Computed values

At the DFT-HSE06 level, a V_Hf⁰ center (next to 5 S and 1 Se) in a sheet of ordered HfS₁.₅Se₀.₅ (36-atom cell) shows a calculated width of the largest electronic gap close to E_F of 2.241 eV and a calculated HOMO-LUMO energy gap ΔE_HL of 2.241 eV.
At the DFT-PBE level, cobalt nickel telluride (CoNiTe₄) (P3̄m1) shows a N(E) within ~0.2 eV of E_F of 0.453 states/eV per atom.
At the DFT-PBE level, ordered Si₀.₅Ge₀.₅ (Imm2) shows a mean atomic volume of 22.1 Å3/atom.
According to rev-vdW-DF2, CoBr₂Cl (Cmcm) has a mean atomic volume of 23.9 Å3/atom.
According to DFT-r2SCAN, GeO₂ (P6₄22) (remark: doubtful: it includes the strain energy of another functional's geometry) has an E_f of -1.70 eV/atom. Experimentally, GeO2 (P3121) has a formation enthalpy of -550 kJ/mol, or -1.9 eV/atom (298 K, thermochemical tables).
At the DFT-r2SCAN level, ordered YSc₀.₅In₀.₅N₂ (I4̄m2) shows a lattice parameter a of 4.775 angstrom and a unit-cell edge length c of 9.428 angstrom.
According to DFT-PBE, a S_Br center in ordered Li₀.₅Na₀.₅Cl₀.₅Br₀.₅ (R3m) (under -1.5% of biaxial strain in the (0001) plane, 1 in 7) has a net μ_spin per cell of 1 Bohr magnetons and a maximum spin magnetic moment on a single atom of 0.504 Bohr magnetons.
According to PBE+D3(BJ), a V_Mg⁰ center in wurtzite MgTe (36-atom cell) (remark: doubtful) has a net μ_spin per cell of 2 Bohr magnetons.
At the DFT-PBE level, a (112̄0)-oriented wurtzite AlP surface (7.8 Å film) shows an ionization potential (IP) of 5.87 eV.
According to DFT-PBEsol, a (112̄0)-oriented MgBC surface (P6̄m2) (5.7 Å film) has a mean nearest-neighbour distance of 1.842 angstrom, a separation of the film's two opposite outermost atomic planes of 5.388 angstrom and a shortest nearest-neighbor distance of 1.526 angstrom.
According to DFT (LDA), an As_S center (site 6 of 7) in ordered ZnS₀.₈₇₅Se₀.₁₂₅ (P3m1) (1 in 21) has a lattice parameter a of 3.771 angstrom, a unit-cell edge length c of 24.83 angstrom, an average of the 4 shortest interatomic distances from the doping site of 2.351 angstrom and a relative change in volume per atom of 0.481 %.
At the DFT-PBE level, the (100) surface of HfO2 (P42/nmc) (12.6 Å film) shows an ionization potential (IP) of 5.47 eV.
According to HSE06@PBE, the (100) surface of GaAl4P5 (I-4) (13.1 Å film) has an ionization potential (IP) of 5.98 eV.
At the DFT-PBE level, a neutral O vacancy (site 6 of 8) in ZrTi3O8 (P1) (24-atom cell) shows a maximum host-atom displacement of 0.131 angstrom.
At the vdW-DF-cx level, a (112̄0)-oriented ordered Hg₀.₅Zn₀.₅Se₀.₅Te₀.₅ surface (P3m1) (8.6 Å film) shows an electron affinity (EA) of 4.46 eV.
According to DFT-r2SCAN, a V_Cd⁰ center (site 4 of 4) in ordered CdS₀.₈₇₅Se₀.₁₂₅ (Cmmm) (32-atom cell) has a mean radial displacement of the defect's first coordination shell (positive outward) of 0.115 angstrom and a maximum host-atom displacement of 0.125 angstrom.
According to HSE06@PBE, a (010)-oriented GeSi₂ surface (Imma) (11.7 Å film, hydrogen-capped) has a calculated VBM–CBM gap of 1.45 eV.
According to DFT (LDA), the (11-20) surface of InGaSb2 (P3m1) (8.9 Å film) has an electron affinity (EA) of 4.08 eV.
At the DFT-r2SCAN level, a (110)-oriented intermetallic TiCoBi surface (F4̄3m) (8.4 Å film) shows an electron affinity (EA) of 3.91 eV.
According to rev-vdW-DF2, a V_Se⁰ center (site 3 of 4) in NbSeTe (P3m1) (36-atom cell) has a N(E) within ~0.4 eV of E_F of 0.672 states/eV per atom.
At the DFT-r2SCAN level, ordered YGa₀.₅In₀.₅N₂ (R3̄m) shows a lattice parameter a of 3.355 angstrom, a unit-cell edge length c of 31.47 angstrom, a crystal density of 6.796 g/cc, a mean nearest-neighbour distance of 2.322 angstrom and a shortest nearest-neighbor distance of 2.255 angstrom.
According to DFT-PBEsol, Nb₂CSn MAX phase has a N(E) within ~0.4 eV of E_F of 0.476 states/eV per atom.
According to DFT-r2SCAN, a (110)-oriented skutterudite RhSb₃ surface (16.3 Å film) has a γ_surf of 1.03 J m-2.
At the DFT-PBEsol level, the (100) surface of scandium vanadium silicide (ScVSi₂) (Pmn2₁) (3.6 Å film) shows a work function φ of 4.22 eV.
According to DFT-PBE, N substituting for O in Li2PdO2 (Immm) (4.17% N) has a net μ_spin per cell of 1 Bohr magnetons and a maximum spin magnetic moment on a single atom of 0.368 Bohr magnetons.
At the DFT-PBE level, a Ge_Al center (site 1 of 2) in scandium indium aluminum oxide (ScInAl₂O₆) (R3) (1 in 8) shows a ΔE_sub of 5.53 eV.
According to DFT-PBE, the (10-11) surface of PtNi2 (P-3m1) (8.5 Å film) has a N(E) within ~0.2 eV of E_F of 1.555 states/eV per atom, a spin polarisation near the Fermi level of -69.16 % and a maximum spin magnetic moment on a single atom of 0.847 Bohr magnetons.
According to DFT-PBEsol, an As_Te center (6-fold site) in a sheet of scandium telluride (Sc₂Te₃) (8.33% As) has a thickness excluding van der Waals radii of 6.821 angstrom, an average of the 6 shortest interatomic distances from the doping site of 2.812 angstrom and a ΔA_atom/A_atom of -1.785 %.
At the rVV10 level, a V_Se⁰ center in copper selenide (CuSe₂) (Pa3̄) (24-atom cell, Se-rich) (remark: doubtful: it includes the strain energy of another functional's geometry) shows a defect formation energy of 0.44 eV.
At the DFT-PBE level, the (010) surface of PdNiSi2 (P21/m) (5.1 Å film) shows a N(E) within ~0.2 eV of E_F of 0.372 states/eV per atom.
At the optB88-vdW level, Mo₃SSe₅ (Cm) shows a calculated smallest direct gap of 1.333 eV.
At the DFT-PBE level, GaAlB2N4 (P3m1) shows a shear sound speed (polycrystalline) of 5.537 km s⁻¹ and a Debye temperature derived from elastic moduli of 896.2 K.